alpha-caesium tin iodide [Pm-3m] by HSE => calculated electronic band gap 0.80 eV
Li8HfO6 [R-3], at 3 GPa by GGA-PBEsol => calculated electronic band gap 5.54 eV
Al3 Ga1 Sb4 [P-4m2] by GW (G0W0@PBE) => calculated electronic band gap 1.39 eV
Nb1 S4 W1, sheet, under an in-plane biaxial strain of +3.6% by AM05 => calculated electronic band gap 0.00 eV
Al1 In3 Pt2 [Cmmm], biaxial ε_∥ = -1.5%, (001) plane by GGA-PBEsol => calculated electronic band gap 0.00 eV
Hf1 Ni2 [I4/mmm] by TPSS => calculated electronic band gap 0.00 eV
Al1 As2 Ga5 P4 [P3m1] by HSE06@PBE => calculated electronic band gap 1.06 eV
Ga2Se3 (gallium sesquiselenide) [P6122], P = 6 GPa by HSE06@PBE => calculated electronic band gap 1.92 eV; vs experiment: Ga2Se3 (phase not stated) at ambient pressure: band gap = 2.0 eV
MnRuCo2Pb2 [P-3m1], +1.5% uniaxial strain along [1-100], other dimensions held by revPBE => calculated electronic band gap 0.00 eV
Si2GeSn [Cm], +1% biaxial strain in the (001) plane by GGA-PBE => calculated electronic band gap 0.00 eV
LuTaO4 [P-4m2] by HSE06@PBE => calculated electronic band gap 4.51 eV
C1 N2 Nb1 Ta2 [Pm] by LDA => calculated electronic band gap 0.00 eV
InGaTe2 [I222], -0.8% biaxial strain in the (001) plane by GGA-PBE => calculated electronic band gap 0.00 eV
LiAuI4 [P21/c], +1.5% biaxial strain in the (001) plane, other dimensions held by LAK => calculated electronic band gap 0.77 eV
As1 Ga2 Sb1 [P3m1], biaxial ε_∥ = +2%, (0001) plane by GGA-PBE => calculated electronic band gap 0.00 eV; vs experiment: unstrained GaAs0.5Sb0.5 (alloy, F-43m): band gap = 0.81 eV
NaCl-type rubidium chloride by HSE06@PBE => calculated electronic band gap 6.12 eV; vs experiment: band gap = 8.2 eV (rocksalt, 80 K, direct, Γ15(3/2)-Γ1 interband threshold, optical absorption)
La1 Na1 O6 Zr2 [Imm2] by HSE06@PBE => calculated electronic band gap 5.69 eV
Mo1 O6 W1 [Pc], [001], [010] shear strain component = +3.6% by GGA-PBE => calculated electronic band gap 1.30 eV
monoclinic zirconium(IV) oxide [P21/c] by BLYP => calculated electronic band gap 3.70 eV; vs experiment: band gap = 5.5 eV
PbTiO3 (lead(II) titanate) [P4mm] by PBE0 => calculated electronic band gap 3.71 eV
Ca1 F6 Sr2 [Immm] by HSE => calculated electronic band gap 9.16 eV
LiOH (anhydrous lithium hydroxide) [R3m] by r²SCAN => calculated electronic band gap 5.54 eV
Al1 N2 Sc1 [P4/mmm], +1.6% biaxial strain in (100), no Poisson relaxation by GW (G0W0@PBEsol) => calculated electronic band gap 1.77 eV
Br5 Ca1 Cl1 Ge1, sheet by GGA-PBEsol => calculated electronic band gap 1.80 eV